Calculated properties

Task: estimate the GGA-PBEsol result for ZrTiSr2O6 [P4/mmm].
Answer: calculated smallest direct gap 2.499 eV

Q: What does GLLB-SC give for B20 RuGe [P213] (at 1.5 GPa)?
A: The calculated smallest direct gap is 0.295 eV.
Measurements on RuGe (B20 cubic, P213) at ambient pressure find a band gap of 0.15 eV (ceramic, electrical resistivity).

Task: estimate the GGA-PBEsol result for wurtzite MgTe.
Answer: calculated smallest direct gap 2.407 eV
In experiments on it, the band gap is 3.49 eV (β, wurtzite, direct).

Task: estimate the HSE06@PBE result for SnZnMgO4 [Imma] (under 1.5 GPa pressure).
Answer: calculated smallest direct gap 3.384 eV

Task: estimate the SCAN result for LuLaO3 [P3m1] (under 4 GPa pressure).
Answer: calculated smallest direct gap 4.842 eV
When LuLaO3 (perovskite, Pnma) at ambient pressure is measured, the optical gap is 5.6 eV.

Task: estimate the HSE result for 2H-Ge.
Answer: calculated smallest direct gap 0.388 eV

Q: What does PBE0@PBE give for Mo4SSe7 [Pm]?
A: The calculated smallest direct gap is 2.419 eV.

Task: estimate the r²SCAN result for Al2Ga3Sb5 [R3m].
Answer: calculated smallest direct gap 0.664 eV
As measured, Al0.4Ga0.6Sb (alloy, F-43m) has a band gap of 1.16 eV (300 K, cast ingot, p-type 8.6e17 to 2.8e18 cm-3, optical).

Task: estimate the LDA result for hexagonal Na3Sb [P63/mmc].
Answer: calculated smallest direct gap 0.497 eV
In the lab, it shows a band gap of 1.1 eV (hexagonal, Na3As type, n-type).

Q: What does GGA-PBEsol give for AlGaSc2O6 [Cm] (-0.75% strain applied along the [100] axis)?
A: The calculated smallest direct gap is 2.828 eV.

Task: estimate the HSE result for Zn3CdS2Se2 [R3m] (+1.2% (11-20) biaxial strain).
Answer: calculated smallest direct gap 2.235 eV

Task: estimate the GGA-PBEsol result for AlIn2N3 [P63mc].
Answer: calculated smallest direct gap 0.476 eV